Computed values

Crystal & Symmetry & Theory & Result & measured \\
\hline
Cu₂CdGeTeS₃ & Cm & r²SCAN & density 5.11 g/cm³; energy above competing phases 41 meV/atom; cohesive energy 3.39 eV/atom & - \\
α-Na₂Ti₃Cl₈ & - & r2SCAN+U & volume 24.5 Å³ per atom & volume = 24.20 Å³/atom (diffraction) \\